Simulation summary

PBEsol predicts that titanium on the tantalum site (Ti<sub>Ta</sub>) (next to 1 B and 5 C) in Hf<sub>3</sub>Ta<sub>3</sub>BC<sub>5</sub> (space group Cm, No. 8) (16.7% Ti doping) has a density of electronic states g(E) within roughly 0.4 eV on either side of the Fermi level of 0.254 states/eV per atom. PBE predicts that the (110) surface of HfSiO<sub>4</sub> (space group I4<sub>1</sub>/amd, No. 141) (film 9.4 angstroms in thickness) has a CBM depth below vacuum of 3.45 eV. PBEsol gives the (11-20) surface of GaAl<sub>4</sub>As<sub>4</sub>Sb (space group R3m, No. 160) (film 4.1 angstroms in thickness) a mean nearest-neighbour distance of 2.421 Å, a slab thickness d between the centres of the outermost atoms of 2.978 Å and a smallest interatomic separation of 2.394 Å. r2SCAN+rVV10 gives the (11-20) surface of TiCrC2 (space group R-3m) (7.3 Å film) a WF of 4.44 eV. PBE+D3(BJ) predicts that an ultrathin sheet of As<sub>2</sub>Se<sub>3</sub> (space group C2/m, No. 12) (3-layer stack) has a mean nearest-neighbour distance of 2.532 Å, an out-of-plane distance between the outermost atoms of 19.03 Å and an average spacing between neighboring layers of 6.619 Å. PBEsol gives Y<sub>3</sub>GaAlN<sub>5</sub> (space group Cm, No. 8) an avg. distance from Y to its 6 NNs of 2.374 Å. PBEsol gives a neutral missing phosphorus atom (v<sub>P</sub>) in chalcopyrite MgSiP<sub>2</sub> (32 atoms per supercell) a greatest distance moved by any host atom of 0.381 Å. HSE06@PBE predicts that a neutral missing sulfur atom (v<sub>S</sub>) in SnOS (space group P2<sub>1</sub>3, No. 198) (24 atoms per supercell) has a calculated maximum gap around the Fermi energy of 0.442 eV and a calculated ε(lowest unoccupied) − ε(highest occupied) of 0.297 eV. revPBE+D3(BJ) predicts that a (111) film of SrF2 (about 10 Å thick, with Cl for the outermost F) has an ionization potential of 8.85 eV. PBEsol predicts that a neutral missing sulfur atom (v<sub>S</sub>) in ScInCS (space group P3m1, No. 156) (36 atoms per supercell) has a mean radial displacement of the defect's first coordination shell (positive outward) of -0.127 Å and a greatest distance moved by any host atom of 0.142 Å. HSE06@PBE predicts that Sb<sub>2</sub>SSeI<sub>2</sub> (space group Pmc2<sub>1</sub>, No. 26) has a calculated maximum gap around the Fermi energy of 1.930 eV and a calculated ε(lowest unoccupied) − ε(highest occupied) of 1.930 eV. PBE predicts that phosphorus on the germanium site (P<sub>Ge</sub>) in GeSi<sub>7</sub> (space group Pm, No. 6) (sublattice concentration 1/4) has a substitution energy E<sub>sub</sub> of 0.20 eV. r2SCAN+D3(BJ) gives the (010) surface of KNa<sub>2</sub>Cl<sub>3</sub> (space group Immm, No. 71) (film 11.8 angstroms in thickness) a CBM depth below vacuum of 0.91 eV. rSCAN gives Y<sub>3</sub>ScB<sub>8</sub> (space group P6/mmm, No. 191) (remark: doubtful: it includes the strain energy of another functional's geometry) a mixing energy relative to YB<sub>2</sub> and ScB<sub>2</sub> in the P6/mmm structure of 20.63 meV atom⁻¹. PET-OMAD-S (machine-learned potential) predicts that the (11-20) surface of Si<sub>2</sub>CGe (space group P3m1, No. 156) (film 8.6 angstroms in thickness) has a specific surface energy of 0.43 J/m^2. PET-MAD-S 1.6 (machine-learned potential) predicts that F substituting for C in TiTaC2 (space group R-3m) (1 in 14) has a substitution energy E<sub>sub</sub> of -2.47 eV. PBE predicts that Al<sub>2</sub>In<sub>2</sub>Sb<sub>3</sub>N (space group Cmm2, No. 35) has a theoretical density of 5.185 g/cm³, a mean nearest-neighbour distance of 2.334 Å, a lattice constant a of 8.478 Å, a lattice parameter b of 8.647 Å, a unit cell dimension c of 5.792 Å and a mean nearest-neighbour (NN) separation for indium of 2.365 Å. MACE-MPA-0 (machine-learned potential) predicts that the (11-20) surface of CuZn (space group R-3m, No. 166) (film 7.9 angstroms in thickness) has a specific surface energy of 1.13 J/m^2. PBE+D3(BJ) predicts that the (110) surface of RbBr (space group Pm-3m, No. 221) (film 22.4 angstroms in thickness) (remark: doubtful: it includes the strain energy of another functional's geometry) has a specific surface energy of 0.28 J/m^2. PBE gives the (100) surface of PbPd<sub>2</sub>As<sub>2</sub> (space group P4/nmm, No. 129) (film 4.4 angstroms in thickness) a specific surface energy of 0.36 J/m^2. In experiments on bulk Li2CO3 (C2/c), the optical gap is 7.5 eV (roughly, between 7.1 and 7.6 eV by the onset's assumed shape, at 295 K, by reflection electron energy loss spectroscopy). PBE0@PBE predicts that the (001) surface of zabuyelite (Li2CO3) (space group C2/c) (5.6 Å film) has a calculated lowest direct bandgap of 7.540 eV. PBE predicts that a neutral missing magnesium atom (v<sub>Mg</sub>) in MgCu<sub>2</sub>O<sub>4</sub> (space group C2/c, No. 15) (28 atoms per supercell) has a total magnetization of the cell of 2 Bohr magnetons and a largest atomic spin magnetic moment of 0.231 Bohr magnetons. PBE gives a (10-10) film of SnCu (about 11 Å thick, with Al for the outermost Sn) (remark: doubtful) a density of electronic states g(E) within roughly 0.2 eV on either side of the Fermi level of 0.394 states/eV per atom. r2SCAN+rVV10 predicts that Pb<sub>3</sub>SnTi<sub>2</sub>O<sub>9</sub> (space group P1, No. 1) has a calculated maximum gap around the Fermi energy of 2.660 eV and a calculated ε(lowest unoccupied) − ε(highest occupied) of 2.660 eV.